Calculations on Ga2SiTe (I-42d) with r²SCAN yield a G of 36 GPa and a Young's modulus E of 89 GPa.
Calculations on LiSCN (Pnma) with r2SCAN+rVV10 yield a G of 15 GPa and a Young's modulus E of 38 GPa.
Calculations on Ca2Ru2O7 (Fd-3m) with r²SCAN yield a G of 95 GPa and a Young's modulus E of 240 GPa.
With r²SCAN, we obtain for Na2BaMg(PO4)2 (P-3) a G of 52 GPa and a Young's modulus E of 130 GPa.
Calculations on ordered ScIn0.5Al0.5 (P4/mmm) with r²SCAN yield a G of 43 GPa and a Young's modulus E of 109 GPa.
With r2SCAN+U+rVV10, we obtain for CaVO2 (R-3m) a G of 100 GPa and a Young's modulus E of 246 GPa.
With r2SCAN+rVV10, we obtain for Cs2In2As2O (C2/m) a G of 19 GPa and a Young's modulus E of 47 GPa.
With r²SCAN, we obtain for Sr5Si2Bi (I4/mcm) a G of 26 GPa and a Young's modulus E of 62 GPa.
Calculations on V3Si2O8 (P21/c) with r²SCAN yield a G of 69 GPa and a Young's modulus E of 177 GPa.
With PBEsol, we obtain for zinc-blende FeN (F-43m) a G of 78 GPa and a Young's modulus E of 215 GPa.
With r²SCAN, we obtain for Ti2AlN MAX phase a G of 130 GPa and a Young's modulus E of 310 GPa. In the lab, it shows a shear modulus of 124 GPa (MAX phase, hexagonal) and a Young's modulus of 277 GPa (ultrasonic pulse echo).
Calculations on SiP (R3m) with r²SCAN yield a G of 24 GPa and a Young's modulus E of 58 GPa.
Calculations on gahnite (ZnAl2O4) with r²SCAN yield a G of 110 GPa and a Young's modulus E of 282 GPa. When it is measured, the shear modulus is 95.1 GPa (gahnite, Voigt-Reuss-Hill average, Brillouin scattering) and the Young's modulus is 282 GPa (polycrystal).
With r²SCAN, we obtain for Ru4Al3Ge (Pmmm) a G of 117 GPa and a Young's modulus E of 301 GPa.
With r²SCAN, we obtain for Na4Fe3AlO8 (P1) a G of 31 GPa and a Young's modulus E of 83 GPa.
Calculations on Ta2CrB2 (P4/mbm) with r²SCAN yield a G of 224 GPa and a Young's modulus E of 536 GPa.
With r²SCAN, we obtain for Pd4TlAs3 (Imm2) a G of 28 GPa and a Young's modulus E of 76.6 GPa.
Calculations on TiRh (P4/mmm) with r²SCAN yield a G of 53 GPa and a Young's modulus E of 145 GPa.
With r²SCAN, we obtain for Ti3Pd5 (P4/mmm) a G of 48.3 GPa and a Young's modulus E of 133 GPa.
Calculations on orthorhombic CaTiO3 with r²SCAN yield a G of 113 GPa and a Young's modulus E of 283 GPa. Experimentally, it has a shear modulus of 104 GPa (perovskite, isotropic aggregate value).
Calculations on Li2BaP2 (I4/mmm) with r2SCAN+rVV10 yield a G of 44 GPa and a Young's modulus E of 102 GPa.
With r²SCAN, we obtain for MoRu (Cmmm) a G of 113 GPa and a Young's modulus E of 301 GPa.
Calculations on Rb2V3O8 (P4bm) with r2SCAN+U yield a G of 21 GPa and a Young's modulus E of 55 GPa.
Calculations on SrGa12O19 (P63mc) with r²SCAN yield a G of 83 GPa and a Young's modulus E of 217 GPa.